crystal; symmetry; system; observed; method; remark; result
MoGeO2; C2/m; on the lattice of MoSnO2; -; HSE12s; -; largest spin moment on one atom 1.868 μB
AgMn₂InTe₄; I4̄2m, No. 121; (001)-plane biaxial strain: +1.5%, cell clamped out of plane; -; PBEsol+U; -; largest spin moment on one atom 4.565 μB
O; P42/mnm; at 3 GPa; -; r2SCAN+SOC; -; "largest spin moment on one atom 0.830 μB; largest orbital moment on one atom, in size 0.001 μB"
Li₃RhO₄; Cmmm, No. 65; (010)-plane biaxial strain: +2%, cell clamped out of plane; -; DFT-LDA; -; largest spin moment on one atom 0.919 μB
YCrF₆; Fm3̄m, No. 225; -; -; r2SCAN+rVV10; -; largest spin moment on one atom 2.541 μB
VSeCl; P2₁/m, No. 11; -; -; r2SCAN+D3(BJ); doubtful: it relaxed to a cell whose proportions differ from the given one's by over 8%; largest spin moment on one atom 1.949 μB
A-type gadolinium(III) oxide; -; under biaxial strain of -1.2% in the (101̄0) plane; -; r²SCAN; -; "largest spin moment on one atom 6.906 μB; energy relative to the unstrained cell 1.796 meV/atom; mean in-plane stress, positive in tension -1.697 GPa"
TiAgCl₆; P1̄, No. 2; -; -; mBEEF; -; largest spin moment on one atom 0.353 μB
MnPt₃O₆; Cmmm, No. 65; -; -; HSE; not the ground state; largest spin moment on one atom 4.487 μB
Ni3TeO6-type ScSbMn₂O₆; -; -; ordered moment = 4.62 μB (for Mn, 4 K, neutron powder diffraction); HISS; not the ground state; largest spin moment on one atom 4.415 μB
vacancy-ordered double perovskite Cs₂RuBr₆; -; -; -; DFT-LDA; -; largest spin moment on one atom 1.360 μB
NaMoCl₆; R3̄, No. 148; [0001] axis strained uniaxially by +2%; -; sX-LDA; -; largest spin moment on one atom 1.017 μB
CaFeO4; I-4; on the lattice of CaRuO4; -; AM05; -; largest spin moment on one atom 1.129 μB
MnS₂ (manganese disulphide); R3̄m, No. 166; under biaxial strain of +1.2% in the (0001) plane; unstrained MnS2 (pyrite, Pa-3): ordered moment = 5 μB (for Mn); r²SCAN; -; largest spin moment on one atom 3.157 μB
SrFe2S4; I4/m; -; -; MS-PBEl; -; largest spin moment on one atom 3.360 μB
Ba₂ZrMnO₆; Fm3̄m, No. 225; -; -; r2SCAN+rVV10; not the ground state; largest spin moment on one atom 2.625 μB
NiSiO₃ (nickel metasilicate); R3̄, No. 148; -2.25% [0001] uniaxial strain, lateral dimensions fixed; -; GGA-PBEsol; -; "largest spin moment on one atom 1.569 μB; energy relative to the unstrained cell 5.178 meV/atom; uniaxial stress, positive in tension -8.622 GPa"
magnetite (Fe3O4); Fd-3m; at 20 GPa; Fe3O4 (Fd-3m) at ambient pressure: ordered moment = 3.82 μB (for Fe, A site, polarized neutron diffraction); HSE; doubtful: the run may have ended in a false, metastable or unconverged electronic or spin state; largest spin moment on one atom 3.984 μB
SrVP₂O₈; C2/m, No. 12; -; -; TASK; -; largest spin moment on one atom 1.115 μB
GeCu₂O₄; C2/c, No. 15; [100] axis strained uniaxially by +1.2%; unstrained GeCu2O4 (I41/amd): ordered moment = 0.89 μB (for Cu, 2 K, neutron powder diffraction); r²SCAN; -; "largest spin moment on one atom 0.688 μB; energy relative to the unstrained cell 1.242 meV/atom; uniaxial stress, positive in tension 3.080 GPa"
CoZrF₆ (cobalt zirconium hexafluoride); R3̄, No. 148; -; -; HISS; -; largest spin moment on one atom 2.766 μB
LiMnO₂ (lithium manganese dioxide); P2/c, No. 13; -; LiMnO2 (Pmmn): ordered moment = 3.69 μB (for Mn, 11 K, neutron powder diffraction); HLE16; -; largest spin moment on one atom 3.929 μB
Rb₂V₂BrCl₅; Amm2, No. 38; -; -; GGA-PBEsol; "not the ground state; doubtful"; "largest spin moment on one atom 1.885 μB; energy of mixing from RbVBr3 and RbVCl3 in the P63/mmc structure 2.069 meV/atom"
Fr₂MoCuI₆; Fm3̄m, No. 225; at a pressure of 1 GPa; -; r²SCAN; not the ground state; largest spin moment on one atom 2.571 μB